First-principles data

[r2SCAN+D3(BJ)] phosphorus (P2/m), -0.5% uniaxial strain along [010]: lattice constant a = 4.502 Å, lattice constant b = 3.271 Å, lattice constant c = 5.567 Å, density = 2.586 g/cm³, mean distance to the nearest neighbour = 2.203 Å, shortest distance from P to its first shell of neighbours = 2.203 Å; vs observed: unstrained P (cubic P4, I-43m): density = 1820 kg/m³ (298 K)
[r²SCAN] D022 niobium trialuminide (I4/mmm), -2.4% biaxial strain in the (110) plane: lattice constant a = 3.802 Å, lattice constant c = 8.372 Å, density = 4.774 g/cm³, mean distance to the nearest neighbour = 2.646 Å, shortest distance from Al to its first shell of neighbours = 2.646 Å, longest distance from Al to its first shell of neighbours = 2.827 Å; vs observed: unstrained NbAl3 (DO22, I4/mmm): density = 4.5 g/cm³ (approximate); unstrained NbAl3 (I4/mmm): a = 3.845, c = 8.601 Å (diffraction)
[r²SCAN] Tl2ZrF6 (P-3m1), at 2.5 GPa: lattice constant a = 6.004 Å, lattice constant c = 4.667 Å, density = 6.998 g/cm³, mean distance to the nearest neighbour = 2.175 Å, shortest distance from F to its first shell of neighbours = 2.012 Å, longest distance from F to its first shell of neighbours = 2.012 Å
[GGA-PBEsol] SrIr2O6 (P-31m): lattice constant a = 5.285 Å, lattice constant c = 5.106 Å, density = 7.636 g/cm³, mean distance to the nearest neighbour = 2.014 Å, shortest distance from Ir to its first shell of neighbours = 1.949 Å, longest distance from Ir to its first shell of neighbours = 1.949 Å
[HSE06] ZrTiGe2O8 (Immm), at 10 GPa: lattice constant a = 5.894 Å, lattice constant b = 6.331 Å, lattice constant c = 6.453 Å, density = 5.687 g/cm³, mean distance to the nearest neighbour = 1.894 Å, shortest distance from O to its first shell of neighbours = 1.866 Å
[r²SCAN] chalcopyrite copper indium diselenide (I-42d): lattice constant a = 5.804 Å, lattice constant c = 11.67 Å, density = 5.681 g/cm³, mean distance to the nearest neighbour = 2.472 Å, mean distance from In to its 4 nearest neighbours = 2.621 Å; vs observed: a = 5.8, c = 11.5 Å (chalcopyrite), density = 5.77 g/cm³ (chalcopyrite)
[r²SCAN] K2SrSnTe4 (I-42m): lattice constant a = 8.583 Å, lattice constant c = 8.073 Å, density = 4.439 g/cm³, mean distance to the nearest neighbour = 3.036 Å, shortest distance from K to its first shell of neighbours = 3.538 Å, longest distance from K to its first shell of neighbours = 4.291 Å
[HSE06] ordered Sc0.5Al0.5N (P4/mmm), -2.4% biaxial strain in the (001) plane: lattice constant a = 2.971 Å, lattice constant c = 4.388 Å, density = 4.287 g/cm³, mean distance to the nearest neighbour = 2.101 Å, shortest distance from Sc to its first shell of neighbours = 2.101 Å, longest distance from Sc to its first shell of neighbours = 2.194 Å
[r²SCAN] V2Al3 (C2/m), +2% uniaxial strain along [001]: lattice constant a = 9.237 Å, lattice constant b = 3.336 Å, lattice constant c = 6.554 Å, density = 4.198 g/cm³, mean distance to the nearest neighbour = 2.595 Å, shortest distance from V to its first shell of neighbours = 2.491 Å
[r²SCAN] silica (C222_1): lattice constant a = 4.937 Å, lattice constant b = 8.819 Å, lattice constant c = 8.216 Å, density = 2.231 g/cm³, mean distance to the nearest neighbour = 1.607 Å, shortest distance from O to its first shell of neighbours = 1.602 Å; vs observed: a = 5.034, b = 8.755, c = 8.212 Å (diffraction, on the paper's own axes), density = 2.26 g/cm³ (α-tridymite)
[r²SCAN] CaAg2Ga (R-3m): lattice constant a = 4.555 Å, lattice constant c = 14.56 Å, density = 6.198 g/cm³, mean distance to the nearest neighbour = 2.778 Å
[r²SCAN] zinc-blende cadmium oxide: lattice constant a = 5.072 Å, density = 6.537 g/cm³, mean distance to the nearest neighbour = 2.196 Å, mean distance from O to its 4 nearest neighbours = 2.196 Å; vs observed: CdO (cubic, Fm-3m): density = 8150 kg/m³ (298 K)
[r²SCAN] ScSbO4 (Cmmm), -0.8% uniaxial strain along [010]: lattice constant a = 6.609 Å, lattice constant b = 6.832 Å, lattice constant c = 3.145 Å, density = 5.396 g/cm³, mean distance to the nearest neighbour = 1.995 Å, shortest distance from Sb to its first shell of neighbours = 1.946 Å
[r2SCAN+D3(BJ)] Ta6Te3S (Amm2), -1% uniaxial strain along [010]: lattice constant a = 4.832 Å, lattice constant b = 4.777 Å, lattice constant c = 18.44 Å, density = 11.71 g/cm³, mean distance to the nearest neighbour = 2.736 Å, shortest distance from S to its first shell of neighbours = 2.564 Å
[HSE06] Cu2HgBrCl2I (P1): lattice constant a = 5.895 Å, lattice constant b = 5.947 Å, lattice constant c = 6.867 Å, density = 5.030 g/cm³, mean distance to the nearest neighbour = 2.441 Å, shortest distance from Cl to its first shell of neighbours = 2.326 Å
[GGA-PBEsol] BaAg5 (F-43m): lattice constant a = 7.949 Å, density = 8.948 g/cm³, mean distance to the nearest neighbour = 2.955 Å
[r²SCAN] W2PtPd3 (Pmm2): lattice constant a = 2.760 Å, lattice constant b = 3.940 Å, lattice constant c = 8.226 Å, density = 16.37 g/cm³, mean distance to the nearest neighbour = 2.719 Å
[r²SCAN] Ag4TiTe4 (I-42m), -3% biaxial strain in the (110) plane: lattice constant a = 6.455 Å, lattice constant c = 12.33 Å, density = 6.408 g/cm³, mean distance to the nearest neighbour = 2.700 Å, shortest distance from Te to its first shell of neighbours = 2.656 Å, longest distance from Te to its first shell of neighbours = 2.845 Å
[HSE06] Ba4Zr3PbO12 (Im-3m), -0.8% uniaxial strain along [111]: lattice constant a = 8.406 Å, density = 6.835 g/cm³, mean distance to the nearest neighbour = 2.259 Å, shortest distance from Ba to its first shell of neighbours = 2.960 Å, longest distance from Ba to its first shell of neighbours = 2.983 Å, mean transverse strain = 0.215 %
[r²SCAN] LaAuGa2 (R-3m): lattice constant a = 4.355 Å, lattice constant c = 16.22 Å, density = 8.886 g/cm³, mean distance to the nearest neighbour = 2.767 Å
[r²SCAN] PdGaO2 (P6_3/mmc): lattice constant a = 2.928 Å, lattice constant c = 12.15 Å, density = 7.663 g/cm³, mean distance to the nearest neighbour = 1.984 Å
[r²SCAN] Ta2Li (P2_1/m), at 20 GPa: lattice constant a = 2.611 Å, lattice constant b = 4.520 Å, lattice constant c = 7.541 Å, density = 13.78 g/cm³, mean distance to the nearest neighbour = 2.604 Å, shortest distance from Li to its first shell of neighbours = 2.600 Å
[r²SCAN] La3PAs2 (Immm): lattice constant a = 4.353 Å, lattice constant b = 6.160 Å, lattice constant c = 13.06 Å, density = 5.665 g/cm³, mean distance to the nearest neighbour = 3.064 Å
[r²SCAN] Ni4Zn3Al (I4/mmm), at 2.5 GPa: lattice constant a = 3.772 Å, lattice constant c = 12.87 Å, density = 8.303 g/cm³, mean distance to the nearest neighbour = 2.472 Å, shortest distance from Al to its first shell of neighbours = 2.468 Å, longest distance from Al to its first shell of neighbours = 2.667 Å
[r²SCAN] PdTl2F6 (Fm-3m): lattice constant a = 8.545 Å, density = 6.697 g/cm³, mean distance to the nearest neighbour = 2.165 Å
[HSE06] Ca2SeF2 (Fmmm): lattice constant a = 3.797 Å, lattice constant c = 12.26 Å, density = 3.704 g/cm³, mean distance to the nearest neighbour = 2.493 Å, mean distance from Se to its 20 nearest neighbours = 3.480 Å
[r²SCAN] LaAg4Al2 (I4/mmm): lattice constant a = 7.028 Å, lattice constant c = 5.463 Å, density = 7.683 g/cm³, mean distance to the nearest neighbour = 2.789 Å
[r²SCAN] Al3BP3As (Pmm2), -1.5% biaxial strain in the (001) plane: lattice constant a = 3.655 Å, lattice constant b = 7.408 Å, lattice constant c = 5.404 Å, density = 2.946 g/cm³, mean distance to the nearest neighbour = 2.200 Å, shortest distance from As to its first shell of neighbours = 2.385 Å
[r²SCAN] ordered PbSe0.25Te0.75 (P4/mmm): lattice constant a = 4.564 Å, lattice constant c = 12.91 Å, density = 7.969 g/cm³, mean distance to the nearest neighbour = 3.181 Å
[HSE06] BaLaAgS3 (Cmcm), -3% uniaxial strain along [001]: lattice constant a = 4.268 Å, lattice constant b = 13.93 Å, lattice constant c = 10.47 Å, density = 5.121 g/cm³, mean distance to the nearest neighbour = 2.692 Å, shortest distance from S to its first shell of neighbours = 2.519 Å
[r2SCAN+rVV10] ordered Hf0.75Zr0.25Se2 (P-3m1), at 4 GPa: lattice constant a = 3.694 Å, lattice constant c = 23.49 Å, density = 7.529 g/cm³, mean distance to the nearest neighbour = 2.648 Å, shortest distance from Hf to its first shell of neighbours = 2.644 Å, longest distance from Hf to its first shell of neighbours = 2.645 Å
[r2SCAN+rVV10] SnTiO3 (P2_1/m), +2.4% biaxial strain in the (010) plane: lattice constant a = 6.299 Å, lattice constant b = 3.618 Å, lattice constant c = 6.861 Å, density = 4.893 g/cm³, mean distance to the nearest neighbour = 1.888 Å, shortest distance from Sn to its first shell of neighbours = 2.105 Å